1. orthorhombic intermetallic CoMo3 [Immm]: r²SCAN average volume per atom 14.7 Å³/atom
2. orthorhombic Al3SbSe2 [Immm], at a pressure of 0.5 GPa: HSE average volume per atom 20.8 Å³/atom
3. tetragonal La2Zn2AsSbO2 [P4mm], (001) biaxial strain, ε = +2.4%: r²SCANh theoretical bandgap 0.88 eV
4. orthorhombic Bi2S2Se [Immm]: r²SCAN (remark: doubtful) ε_∞ (isotropic average) 14.05, orientationally averaged refractive index in the long-wavelength limit 3.748
5. tetragonal Bi2VSbO8 [I-4], at a pressure of 5 GPa: r²SCAN+D3(BJ)-ATM ε_∞ (isotropic average) 5.976, orientationally averaged refractive index in the long-wavelength limit 2.445, optical anisotropy Δn (n_e − n_o) -0.096
6. Rh2O3(II)-type Ga2O3, (100) biaxial strain, ε = +2%: GGA-PBEsol (remark: without LO-TO splitting) highest-frequency Γ mode without LO–TO splitting 678 1/cm; vs experiment: unstrained Ga2O3 (monoclinic beta, C2/m): highest zone-centre phonon = 766.9 cm⁻¹ (single crystal, 293 K, polarized micro-Raman)
7. trigonal Al6P2AsSb3 [P3m1]: GGA-PBEsol theoretical lowest direct bandgap 0.205 eV
8. tetragonal Sb4AlNAs4 [I-4], -1% [110] uniaxial strain: LDA D(E) averaged from about 0.2 eV below to about 0.2 eV above E_F 0.151 states/eV per atom
9. tetragonal copper zirconium phosphide (CuZrP2) [P4/nmm]: GGA-PBEsol bulk elastic modulus 150 GPa
10. orthorhombic intermetallic Nb3CuAu2Zn6 [Cmmm], -1.2% [010] uniaxial strain: HISS+SOC average volume per atom 15.3 Å³/atom
11. BaN2 [C2/c]: GGA-PBEsol (remark: without LO-TO splitting) highest-frequency Γ mode without LO–TO splitting 1602 1/cm
12. hexagonal magnesium zinc oxide (Mg5ZnO6) [P-6m2]: PET-OMAD-S (machine-learned potential) average lattice thermal conductivity at 300 K 27.77 W/(m·K), 300 K lattice thermal conductivity (LTC) transverse to the c axis 25.48 W/(m·K), lattice contribution to the c-axis thermal conductivity at 300 K 32.37 W/(m·K), orientation-averaged phonon thermal conductivity at 300 K for isotopically pure material 28.88 W/(m·K)
13. trigonal Mg2Al2Te4Se [P-3m1]: PET-OMAD-S+D3(BJ) (machine-learned potential) average volume per atom 26.6 Å³/atom
14. cubic intermetallic MgYAuGa [F-43m]: BEEF-vdW lowest optical phonon frequency at Γ (imaginary shown as negative) 87.76 1/cm
15. Si3C [P-4m2]: PET-OMat-S (machine-learned potential) average volume per atom 14.9 Å³/atom
16. BeZn3Hg2S5Se [Cm]: GGA-PBEsol S-wave velocity of the polycrystalline material 2.184 km/s, Debye temperature from elastic wave velocities 265.8 K
17. tetragonal magnesium lanthanum palladium silicide (MgLaPd2Si) [I-4m2]: MACE-MPA-0 (machine-learned potential) ΔE_f -0.73 eV/atom
18. rhombohedral Pb4CdSe2Te3 [R3m]: GGA-PBEsol theoretical bandgap 0.48 eV
19. rhombohedral MgCd3SeTe3 [R3m]: GAM electron effective mass m* 0.08 m₀
20. orthorhombic intermetallic MnSn2 [Pnnm]: GGA-PBEsol (remark: not the ground state) magnetic moment 0.92 μ_B/atom
21. triclinic LiAgCdSiSe3Te [P1]: GGA-PBEsol lowest optical phonon frequency at Γ (imaginary shown as negative) 33.90 1/cm
22. RbF2 [I4/mmm], +2% uniaxial strain along [100]: r²SCAN lowest optical phonon frequency at Γ (imaginary shown as negative) 92.05 1/cm
23. triclinic Zn4Sn3GeN8 [P1], at a pressure of 5 GPa: optPBE-vdW theoretical lowest direct bandgap 0.730 eV
24. orthorhombic Cs2H2FCl3 [Fmm2], +1.2% [100] uniaxial strain: PET-OMat-S (machine-learned potential) average volume per atom 29.7 Å³/atom